DFT results

compound  symmetry  system  theory  remark  result  experiment
TlInS₂-III  -  -  r²SCAN+SOC  The undoped crystal's own electrons and holes change the coefficient by 10 μV/K or more up to 10¹⁸ per cm³ at 600 K and up to 10¹⁹ at 900 K, and the second set's often at heavier doping and lower temperature too. Those values hang on the gap, and on giving electrons and holes the same relaxation time. r2SCAN usually makes a gap too narrow. HSE06 gives these bands a gap of 0.82 eV  undoped Seebeck coefficient (900 K) -48 μV/K  -
FePS  P2₁/c, #14  n-type carriers  HSE06+SOC  -  Seebeck coefficient at 300 K (doping 1e+18 per cm³) -607 μV/K; Seebeck coefficient at 300 K (doping 1e+19 per cm³) -409 μV/K; Seebeck coefficient at 300 K (doping 1e+20 per cm³) -218 μV/K; Seebeck coefficient at 300 K (doping 1e+21 per cm³) -73 μV/K  -
ordered Sr₃Ga₀.₅Al₀.₅  I4/mmm, #139  -  r²SCAN  -  states at the Fermi level 0.38 per eV per atom  -
OsSb2  Pnnm  -  revTPSS  -  energy of formation 0.0 eV/atom  formation enthalpy = -22.2 kJ/mol (powder, high-temperature direct synthesis calorimetry)